DFT results

1. Mg3STe2 (P-3m1): MS-B86bl calculated minimum direct band gap 1.682 eV
2. Ca2BiI (R-3m): evGW0@r2SCAN calculated minimum direct band gap 1.957 eV
3. CaC2 (P4_2/mnm): evGW@r2SCAN calculated minimum direct band gap 5.567 eV
4. AlAsO4 (I-4), +3% (001) biaxial strain, out-of-plane dimension fixed: DD-r2SCANH calculated minimum direct band gap 9.361 eV
5. GaAlAs2 (P2/m): M06-2X calculated minimum direct band gap 2.837 eV
6. K2HfF4BrCl (Cm), P = 6 GPa: HSE calculated minimum direct band gap 6.432 eV
7. Sr4GeTe5 (I4/mmm), in the Sr4SnTe5 lattice: sX-LDA calculated minimum direct band gap 1.475 eV
8. GeC (R-3m), +1.5% (10-10) biaxial strain: HSE calculated minimum direct band gap 2.553 eV
9. zinc-blende BeS (F-43m), +2% uniaxial strain along [110], other dimensions held: r²SCAN calculated minimum direct band gap 6.081 eV
10. dolomite-type BaB2SnO6, -1% (0001) biaxial strain: GGA-PBEsol calculated minimum direct band gap 4.245 eV
11. TlGeSbBr6 (P312): DD-r2SCANH calculated minimum direct band gap 3.322 eV
12. scheelite-type SrWO4, uniaxially strained by +1.6% along [110], zero transverse strain: r²SCAN calculated minimum direct band gap 4.945 eV
13. ZrCuSiAs-type LaZnAsO (P4/nmm): DD-RSH-CAM calculated minimum direct band gap 1.606 eV [experiment: band gap = 1.5 eV (tetragonal ZrCuSiAs-type, quoted from earlier work)]
14. wurtzite AlP (P6_3mc), P = 2 GPa: LDA calculated minimum direct band gap 2.337 eV [experiment: AlP (phase not stated) at ambient pressure: smallest direct gap = 3.62 eV (77 K)]
15. AlB2P2As (Imm2), P = 7.5 GPa: r²SCAN calculated minimum direct band gap 0.471 eV
16. Cs2AgAuTe2 (P-6m2), ε_[0001] = +1%, uniaxial: HSE calculated minimum direct band gap 0.283 eV, strain-induced change in total energy 0.357 meV atom⁻¹, σ_uniaxial (tensile > 0) 0.306 GPa
17. Pb3ZrTi2O9 (P4mm): HSE calculated minimum direct band gap 3.968 eV
18. GeSi3 (Cmcm): r²SCAN calculated minimum direct band gap 0.767 eV
19. RbTlS (R3m): WC calculated minimum direct band gap 1.639 eV
20. In5SnSb3Te (P1), uniaxially strained by -3.6% along [010], zero transverse strain: HSE calculated minimum direct band gap 0.353 eV
21. ilmenite-type ZnSiO3, ε_[1-100] = -0.75%, uniaxial: HSE calculated minimum direct band gap 6.158 eV, strain-induced change in total energy 0.564 meV atom⁻¹, σ_uniaxial (tensile > 0) -2.664 GPa
22. Ba4RhAsBrCl (P2/m): HSE calculated minimum direct band gap 1.472 eV
23. LaAuS2 (R-3m): HSE12 calculated minimum direct band gap 3.934 eV
24. MgLiCuSnS4 (I-4), +2% (001) biaxial strain: RS-DDH+SOC calculated minimum direct band gap 2.409 eV